Calculations on a neutral tellurium self-interstitial in orthorhombic CsGdCdTe3 [Cmcm] (36-atom cell, from the pure elements) with MACE-MPA-0 (machine-learned potential) yield a ΔEf of 1.13 eV. Calculations on a silicon dopant on a gallium site in β-gallium selenide [P63/mmc] (under -0.8% of biaxial strain in the (0001) plane, 1 in 16) with PBE+D3(BJ) yield a ΔE_sub of 1.62 eV. Calculations on the (110) cubic Li2MgTl surface [Fm-3m] (4.7 Å film) with PW91 yield an E_vac − EF of 3.28 eV. With HSE06@PBE, we obtain for a freestanding sheet of monoclinic ordered GeSb2Se0.5Te3.5 [Cm] (1 layer) (remark: doubtful) an IP of 4.66 eV. Calculations on orthorhombic ordered Mg0.5Zn0.5O [Cmmm] with DFT-PBEsol yield a heat of formation of -2.04 eV per atom. Calculations on trigonal Zr6CO [P312] with MACE-MPA-0 (machine-learned potential) yield a polycrystalline shear wave velocity of 2.781 km s⁻¹ and a Debye temperature from elastic constants of 349.7 K. With DFT (LDA), we obtain for a tungsten dopant on a tantalum site in rhombohedral Ba2LaTaO6 [R-3] (1 in 4) (remark: doubtful) a net magnetic moment of the simulation cell (spin only) of 0.472 μ_B and a largest atomic spin magnetic moment of 0.129 μ_B. With DFT-PBE, we obtain for the (100) tetragonal ordered MgSn0.5Si0.5N2 surface [I-4] (9.5 Å film) an electron affinity (EA) of 5.30 eV. With DFT-PBE, we obtain for the (111) L12 Pt3Zn surface (8.9 Å film) a DOS within ~0.2 eV of EF of 0.884 states/eV per atom. With DFT-PBEsol, we obtain for monoclinic MnFe6 [C2/m] a computed E_gap of 0.00 eV. Calculations on the (0001) surface of Lu [P63/mmc] (16.1 Å film) with DFT (LDA) yield a computed E_gap of 0.00 eV. Experiment gives bulk Lu (P63/mmc) a band gap of 0 eV (a metal, no gap). Calculations on a sheet of WMoTe4 [Cm] (2 layers) with RPBE (remark: doubtful) yield an IP of 4.61 eV. With r²SCAN+D3(BJ), we obtain for a neutral arsenic-on-phosphorus antisite in rhombohedral B12AsP [R3m] (56-atom cell, from the pure elements) (remark: doubtful: it includes the strain energy of another functional's geometry) a ΔEf of 0.79 eV. With DFT-PBE, we obtain for the (11-20) rhombohedral ordered In0.5Al0.5P0.5As0.5 surface [R3m] (10.3 Å film) a γ_surf of 0.52 J/m². With HSE06@PBE, we obtain for monoclinic HfZr2S6 [C2/m] a computed E_gap of 1.64 eV. Calculations on La substituting for Ba in Ba2NbRuO6 [Fm-3m] (1 in 8) with DFT-PBE (remark: doubtful) yield a DOS within ~0.4 eV of EF of 0.276 states/eV per atom and a degree of spin polarisation around EF of -55.98 %. With PBE0@PBE, we obtain for a (0001)-oriented slab of SiO2 (silica) (about 7 Å thick) a computed E_gap of 6.20 eV. With r²SCAN+rVV10, we obtain for A15 Cr3Ge a DOS within ~0.4 eV of EF of 0.705 states/eV per atom. With HSE06@PBE, we obtain for a freestanding sheet of CdCl2 (cadmium chloride) an IP of 8.94 eV. Calculations on B20 NiSi [P213] with DFT-r2SCAN (remark: doubtful: it includes the strain energy of another functional's geometry) yield a heat of formation of -0.37 eV per atom. As measured, NiSi (Pnma) has a formation enthalpy of -89.6 kJ/mol, or -0.464 eV/atom (298 K). With PBEsol+D3, we obtain for rhombohedral PbSiCS [R3m] (remark: without LO-TO splitting) a highest-frequency Γ mode without LO–TO splitting of 967 cm-1. With DFT-PBE, we obtain for a freestanding sheet of ordered Hf0.75Zr0.25Se1.75Te0.25 (remark: doubtful: it includes the strain energy of another functional's geometry) a heat of formation of -1.28 eV per atom. With DFT-r2SCAN, we obtain for Pb2ZrTiO6 [P4/mmm] (remark: doubtful) a me* of 0.80 mₑ. Calculations on a gallium dopant on a mercury site (site 1 of 2) in tetragonal Hg5In2Te8 [I-4m2] (1 in 10) with DFT-PBEsol yield an a of 9.127 angstrom, a lattice constant c of 12.41 angstrom, an average nearest-neighbor distance at the 4-coordinate dopant site of 2.669 angstrom and a relative change in volume per atom of -0.346 %.